When LiIrSSe (R3m) is calculated with MACE-MPA-0 (machine-learned potential), the V/N is 21.8 Å³/atom.

We ran GFN1-xTB (tight binding) on BN (P-6m2) (-4.5% uniaxial strain along [1-100]) and found that its V/N is 9.0 Å³/atom. When unstrained BN (F-43m) is measured, the volume is 5.91 Å³/atom (diffraction).

When Al₂PAs (Pmc2₁, #26) (+0.5% uniaxial strain along [100]) is calculated with r²SCAN, the V/N is 21.7 Å³/atom.

When LiRh₂Si (Immm, #71) is calculated with TM, the V/N is 11.8 Å³/atom.

We ran PBEsol on Sr4O3 (P-43m) and found that its V/N is 25.7 Å³/atom.

We ran r²SCAN+D3(BJ) on Hg₂AsI₂ (P-1, #2) (at 4 GPa) and found that its V/N is 29.1 Å³/atom.

We ran PET-MAD-S 1.6 (machine-learned potential) on LaScGa2 (P4/mmm) (+0.5% uniaxial strain along [001]) and found that its V/N is 22.4 Å³/atom.

We ran vdW-DF3-opt2 on AlBN₂ (Pmc2₁, #26) and found that its V/N is 8.2 Å³/atom.

We ran HSE06 on Sr₆Bi₃IBr₂ (C2/m, #12) (+1.5% biaxial strain in the (001) plane) and found that its V/N is 40.1 Å³/atom.

We ran r²SCAN on InAl₅AsSb₅ (P3m1, #156) (-1.5% biaxial strain in the (11-20) plane) and found that its V/N is 28.7 Å³/atom.

We ran SevenNet-l3i5 (machine-learned potential) on Y₂InP (R-3m, #166) and found that its V/N is 26.0 Å³/atom.

We ran HSE06 on Rh₃PtAl₄ (Pmmm, #47) and found that its V/N is 13.4 Å³/atom.

We ran MACE-MPA-0 (machine-learned potential) on Cs₂TaBiO₆ (Fm-3m, #225) and found that its V/N is 16.1 Å³/atom.

We ran MACE-MPA-0+D3(BJ) (machine-learned potential) on AgTlS₂ (P-4m2, #115) and found that its V/N is 25.3 Å³/atom.

We ran PET-OMAD-S (machine-learned potential) on Sc₂InAlN₄ (P3m1, #156) (at 4 GPa) (remark: doubtful: the cell's symmetry or starting geometry may have kept it from a lower structure) and found that its V/N is 13.1 Å³/atom.

When GeC2Si5 (I-4) is calculated with LDA, the V/N is 14.3 Å³/atom.